* triclinic Ag2Mo2O7: hybrid DFT (HSE06) volume 14.3 Å³/atom [lab value: volume 13.37 Å³/atom (diffraction)]
* CdGeMg2O4 [No. 25]: vdW-DF-cx (remark: doubtful: it relaxed to a cell whose proportions differ from the given one's by over 8%) theoretical smallest direct gap 1.381 eV